Computed values

C5H4P2O3Se2 (space group P-1) by DD-r²SCANH → calculated Eg 3.74 eV
Ruddlesden-Popper strontium orthotitanate (space group No. 139), +0.5% biaxial strain in the (001) plane by DFT-PBEsol → lowest zone-center optical phonon frequency (negative if imaginary) 111.5 1/cm, average ε∞ 5.044, long-wavelength refractive index n∞ averaged over polarisation directions 2.246, birefringence (ne − no) -0.064 [experiment: unstrained Sr2TiO4 (I4/mmm): electronic permittivity 4.5 (powder, infrared reflectivity fit)]
Li5SbO5 (space group No. 12) by DFT-PBEsol → heat of formation -1.97 eV/atom
Cd5SSeTe3 (space group No. 8), +1.5% biaxial strain in the (001) plane by DFT-PBEsol → elastic strain energy 1.759 meV per atom, direction-averaged in-plane stress σip (positive for tension) 0.668 GPa
CrPSiO (space group Pmc21), spins parallel by optPBE-vdW → V/N 17.1 Å^3/atom
Ag2CdCu3Ga2S8 (space group No. 1), at 8 GPa by PET-OMAD-S (machine-learned potential) → V/N 17.9 Å^3/atom
gamma-zirconium monohydride, +1.6% biaxial strain in the (001) plane, other dimensions held by DFT (r2SCAN) → mean distance to the closest neighbouring atom 2.066 angstrom, shortest Zr nearest-neighbour distance 2.066 angstrom, distance from Zr to its farthest first-shell neighbor 2.066 angstrom
Lu3InN2 (space group No. 194) by PET-OMat-S (machine-learned potential) → bulk modulus B 107 GPa
WNb2S4Se2 (space group No. 156) by rev-vdW-DF2 → V/N 20.3 Å^3/atom
MgZrCu (space group P4/nmm) by hybrid DFT (HSE06) → density of states N(E) averaged over approximately EF ± 0.2 eV 0.298 states/eV per atom, Voigt–Reuss–Hill shear modulus 48.10 GPa, VRH Young's modulus 117.0 GPa, C11 130.9 GPa, C12 37.48 GPa, C13 45.36 GPa
RuCuAl (space group No. 74), -0.5% uniaxial strain along [001] by DFT-PBEsol → density of states N(E) averaged over approximately EF ± 0.2 eV 0.830 states/eV per atom, spin polarisation in the vicinity of the Fermi level -16.48 %, max. atomic spin moment ms 0.464 μ_B, elastic strain energy 0.292 meV per atom, stress along the uniaxial loading direction (positive for tension) -1.291 GPa
ordered ScP0.5As0.5 (space group No. 166) by DFT (r2SCAN) → bulk modulus B 97 GPa
Ta3NbRu3Co (space group No. 38), +3% shear strain between [100] and [001] by MS-PBEl (remark: doubtful: the average over energy may be far from the value at the Fermi level itself, and can even change the other way) → density of states N(E) averaged over approximately EF ± 0.2 eV 0.834 states/eV per atom
Ir3AgCu4 (space group No. 8), -1% biaxial strain in the (001) plane by DFT-PBEsol → density of states N(E) averaged over approximately EF ± 0.2 eV 1.045 states/eV per atom, elastic strain energy 2.560 meV per atom, direction-averaged in-plane stress σip (positive for tension) -3.245 GPa
Mn5Co6Si (space group No. 71), +4.5% biaxial strain in the (001) plane by DFT (r2SCAN) → density of states N(E) averaged over approximately EF ± 0.4 eV 0.687 states/eV per atom, spin polarisation in the vicinity of the Fermi level 47.91 %, max. atomic spin moment ms 3.197 μ_B
Ni5GaSe2 (space group No. 139), -2% biaxial strain in the (001) plane by hybrid DFT (HSE06) → density of states N(E) averaged over approximately EF ± 0.2 eV 0.257 states/eV per atom
BaZn2O3 (space group No. 71) by DFT-PBEsol → direction-averaged hole mass mh (harmonic mean) 0.903 m₀, Voigt–Reuss–Hill shear modulus 54.12 GPa, VRH Young's modulus 142.1 GPa, Hill-averaged Poisson ratio 0.312, polycrystalline P-wave velocity 5.455 km s⁻¹
C2I4O2Pt2 (space group No. 15), +0.8% biaxial strain in the (010) plane by r²SCAN+D3(BJ) → distance from O to its farthest first-shell neighbor 1.137 angstrom, lattice strain perpendicular to the (010) planes -0.902 %
Nb3WMo3 (space group Fmm2), -0.75% uniaxial strain along [010] by DFT (r2SCAN) → calculated Eg 0.00 eV
Ga4AlP2As3 (space group Imm2), -2.4% biaxial strain in the (010) plane by DFT (r2SCAN) → strong optical absorption onset E_onset at 10 μm⁻¹ 2.655 eV, reflectivity R(λ = 589 nm) 31.95 %, optical constant n at 589 nm 3.599, optical constant n at 193 nm 1.564, Im(ñ) at 193 nm 2.946
Ta5Ti3 (space group No. 229) by DFT (r2SCAN) → density of states N(E) averaged over approximately EF ± 0.2 eV 1.695 states/eV per atom
Ga2CrTeO8 (space group No. 65), +1.2% biaxial strain in the (001) plane by DFT-PBEsol → magnetic moment 0.17 Bohr magnetons per atom
C8H12S4 (space group P-1), at 1.5 GPa by rVV10 → V/N 10.0 Å^3/atom
AgMnAuAsTe4 (space group I-4) by DFT (r2SCAN) → V/N 31.4 Å^3/atom